Simulation summary

Within SevenNet-0 (machine-learned potential), stannic sulfide in I-42d is found to have a V/N of 30.7 A^3/atom. Within HSE06, Mg1 Zr3 in Pm-3m is found to have a V/N of 22.4 A^3/atom. Hg1 Se1 Te1 Zn1 in Cc was studied in Stillinger-Weber (force field), where its V/N equals 28.0 A^3/atom. Sb2S2Se in Pnnm was studied in PET-OMat-S (machine-learned potential), where its V/N equals 29.3 A^3/atom. silicon(IV) oxide in P6$_{3}$22 (+0.8% uniaxial strain parallel to [0001]) was studied in Vashishta (force field), where its V/N equals 15.2 A^3/atom. Measurements on unstrained SiO2 (P3221) find a volume of 12.54 Å³/atom (diffraction). XeF2 in I4/mmm (at 6 GPa) was studied in r²SCAN+D3(BJ), where its V/N equals 16.9 A^3/atom. Within r²SCAN+SOC, GaAl2N3 in Imm2 is found to have a V/N of 10.7 A^3/atom. MoRu in Pmma was studied in PET-OMAD-S (machine-learned potential), where its V/N equals 14.3 A^3/atom. Within LDA, Cd4SSeTe2 in R3m is found to have a V/N of 29.6 A^3/atom. Within r²SCAN+SOC, N4 W1 Zr3 in Pmm2 is found to have a V/N of 11.4 A^3/atom. Within PET-OMat-S (machine-learned potential), B1 Ga1 P4 Sc2 in Pm is found to have a V/N of 17.4 A^3/atom. Cu2 Rh1 Ti1 in P4/mmm was studied in HISS, where its V/N equals 13.1 A^3/atom. Within B3PW91, Li1 Na1 Se1 in F-43m is found to have a V/N of 22.7 A^3/atom. Ge1 Si5 Sn2 in P3m1 was studied in HSE06, where its V/N equals 23.8 A^3/atom. Within LDA, B2 Ir2 La1 in Fddd is found to have a V/N of 14.9 A^3/atom. Within HSE06, Al1 As2 Ga2 In1 Sb2 in Cm (-1% uniaxial strain parallel to [001]) is found to have a V/N of 27.1 A^3/atom. As1 Be1 H1 Sr1 in P3m1 was studied in PET-OMAD-S (machine-learned potential), where its V/N equals 15.8 A^3/atom. B1 Ti2 in R-3m was studied in LDA, where its V/N equals 13.4 A^3/atom. Au4 Ni3 Pt1 in R-3m was studied in EAM (force field), where its V/N equals 14.6 A^3/atom. Within r²SCAN-L, Al5 As2 P2 Sb1 in R3m is found to have a V/N of 23.0 A^3/atom. Within Stillinger-Weber (force field), Cd1 Hg2 S5 Se1 Zn3 in Cm ((001)-plane biaxial strain: +3.6%) is found to have a V/N of 23.7 A^3/atom. Within MACE-MPA-0 (machine-learned potential), Br1 C1 I1 N2 Sr2 in Cm is found to have a V/N of 26.0 A^3/atom. As3 B3 Ga1 P1 in Cm was studied in PBEsol, where its V/N equals 15.0 A^3/atom. WRuAg2 in I-4m2 was studied in PET-OMat-S (machine-learned potential), where its V/N equals 15.8 A^3/atom.